Calculated properties

Q: What does r²SCAN+rVV10 give for In2SnO4 (Pbca)?
A: The volume is 15 Å^3/atom.

Q: What does r²SCAN+rVV10 give for GeSb2Se5 (#14) (spin-unpolarized)?
A: The volume is 28 Å^3/atom.

Q: What does r²SCAN+rVV10 give for ZrSeS2 (#11)?
A: The volume is 22 Å^3/atom.

Q: What does r²SCAN+rVV10 give for In2WN2 (#25)?
A: The volume is 15 Å^3/atom.

When CuCl (F-43m) is measured, the volume is 19.90 Å³/atom (diffraction).
Q: What does SCAN give for zinc-blende CuCl (F-43m)?
A: The volume is 19 Å^3/atom.

Task: estimate the r²SCAN+rVV10 result for Bi2I (Cmcm).
Answer: volume 39 Å^3/atom

Task: estimate the r²SCAN+U+rVV10 result for BiNi2TiO6 (#5).
Answer: volume 12 Å^3/atom

Task: estimate the r2SCAN meta-GGA result for Zn3Be2O5 (P21/c).
Answer: volume 10 Å^3/atom

Task: estimate the r2SCAN meta-GGA result for Fe4Pt5 (#139).
Answer: volume 14 Å^3/atom

Task: estimate the r²SCAN+rVV10 result for Bi2IrO5 (C2/m).
Answer: volume 15 Å^3/atom

Task: estimate the r²SCAN+rVV10 result for BiMg2Se3F (P1).
Answer: volume 22 Å^3/atom

Task: estimate the r2SCAN meta-GGA result for ScSnO2 (#166).
Answer: volume 15 Å^3/atom

Q: What does r2SCAN meta-GGA give for GaMo3N5 (#157)?
A: The volume is 11 Å^3/atom.

Q: What does r2SCAN meta-GGA give for Cu5RuO4 (#47)?
A: The volume is 16 Å^3/atom.

Q: What does r²SCAN+rVV10 give for CuSnOF7 (Pc)?
A: The volume is 12 Å^3/atom.

Q: What does r²SCAN+rVV10 give for ZrAs2Se5 (#2)?
A: The volume is 26 Å^3/atom.

Task: estimate the r²SCAN+U+rVV10 result for CoInF7 (#8).
Answer: volume 13 Å^3/atom

Q: What does r2SCAN meta-GGA give for BaSr3Pt5 (#57)?
A: The volume is 26 Å^3/atom.

Experimentally, CuBr (F-43m) has a volume of 23.03 Å³/atom (diffraction).
Q: What does r2SCAN meta-GGA give for gamma-CuBr (F-43m)?
A: The volume is 23 Å^3/atom.

Task: estimate the r2SCAN meta-GGA result for MgFeGa (#57).
Answer: volume 15 Å^3/atom

Q: What does r2SCAN meta-GGA give for ZnTaN2 (#156)?
A: The volume is 12 Å^3/atom.

Task: estimate the r2SCAN meta-GGA result for Zr2Zn2Sn (Cm).
Answer: volume 19 Å^3/atom

Task: estimate the r²SCAN+rVV10 result for CuAuSe (#11).
Answer: volume 19 Å^3/atom

Q: What does r²SCAN+rVV10 give for Ti3Cu3Sb4 (P63/mmc)?
A: The volume is 19 Å^3/atom.